C16H20CuN4O6 (P-1): theory against experiment

Volume
- calculated, r²SCAN+rVV10: 8.89 Å³/atom
- measured: 9.56 Å³/atom (293 K, diffraction)